First-principles data

monoclinic TiBaS₄ [C2/c], (100) in-plane biaxial strain of -1%; MACE-MPA-0 (machine-learned potential); volume: 27 Å³ per atom
willemite-type Zn₂GeO₄, -3% axial strain in the [0001] direction; rigid-ion Morse (force field); volume: 13 Å³ per atom; vs expt.: unstrained Zn2GeO4 (R-3): volume 13.41 Å³/atom (diffraction)
tetragonal Al₂CuCo [I4/mmm]; EAM (force field); volume: 13 Å³ per atom
monoclinic SnGe₂Br₆ [C2/m]; rev-vdW-DF2; volume: 31 Å³ per atom